{"formula": "orthorhombic Zr2CuGe4", "sg": "#63", "case": "Si incorporated on the Ge sublattice (site 3 of 4), 12.5% Si", "xc": "DFT (r2SCAN)", "lattice constant a [Å]": 3.778, "lattice constant b [Å]": 33.64, "lattice constant c [Å]": 3.760, "mean distance from the doped site to its 8 nearest neighbours [Å]": 2.765, "change in volume per atom [%]": -0.903}
{"formula": "Y2Pt6Si", "sg": "C2/m", "xc": "DFT (r2SCAN)", "calculated band gap [eV]": 0.00}
{"formula": "tetragonal Sc4AuGa3(110) slab", "sg": "#123", "case": "4.7 Å film", "xc": "r²SCAN+D3(BJ)-ATM", "density of states within about 0.2 eV of the Fermi level [states/eV per atom]": 1.124}
{"formula": "cubic Cu3SbSe4", "sg": "#215", "case": "neutral Sb on the Se site, 32-atom cell, from the pure elements", "xc": "hybrid DFT (HSE06)", "remark": "doubtful: it includes the strain energy of another functional's geometry", "formation energy [eV]": 1.45}
{"formula": "rhombohedral NbS2", "sg": "#160", "case": "two-dimensional (2D) nanosheet, 2 layers", "xc": "HISS", "work function [eV]": 5.54}
{"formula": "CdAt2", "sg": "P-3m1", "case": "sheet, 3 layers", "xc": "HSE06+D3", "cleavage energy [J/m2]": 0.16}
{"formula": "hexagonal Ba3MnN3(0001) slab", "sg": "#176", "case": "5.4 Å film", "xc": "hybrid DFT (HSE06)", "magnetic moment [μB/atom]": 0.14}
{"formula": "tetragonal Ta4CoAl", "sg": "#124", "xc": "r²SCAN+rVV10", "volume [Å³/atom]": 16.2}
{"formula": "Ag2GeSTe2", "sg": "Cmc21", "case": "(100) surface, 6.5 Å film", "xc": "DFT (PBEsol)", "calculated smallest direct gap [eV]": 0.874}
{"formula": "monoclinic CaAlGeO4F", "sg": "#15", "xc": "hybrid DFT (HSE06)", "volume [Å³/atom]": 11.5}
{"formula": "L12 NbRu3", "sg": "Pm-3m", "case": "Cr substituting for Nb, 1 in 8", "xc": "DFT (r2SCAN)", "density of states within about 0.4 eV of the Fermi level [states/eV per atom]": 1.020}
{"formula": "TaTe2H", "sg": "R3m", "case": "neutral H vacancy, 28-atom cell, from the pure elements", "xc": "rVV10", "formation energy [eV]": 0.51}
{"formula": "epsilon-Ti2N(110) slab", "case": "10.4 Å film", "xc": "DFT (PBEsol)", "surface energy [J/m2]": 2.70}
{"formula": "GaAlSb2", "sg": "C222", "xc": "DFT (r2SCAN)", "lattice constant a [Å]": 6.152, "lattice constant b [Å]": 18.48, "lattice constant c [Å]": 6.157}
{"formula": "rhombohedral PbSnO3", "sg": "#161", "measured": "PbSnO3 (Fd-3m): volume 15.39 Å³/atom (diffraction)", "xc": "MACE-MPA-0 (machine-learned potential)", "volume [Å³/atom]": 14.2}
{"formula": "RbCaCO3F", "sg": "P-6m2", "case": "(11-20) surface, 12.8 Å film", "xc": "SevenNet-0 (machine-learned potential)", "surface energy [J/m2]": 0.39}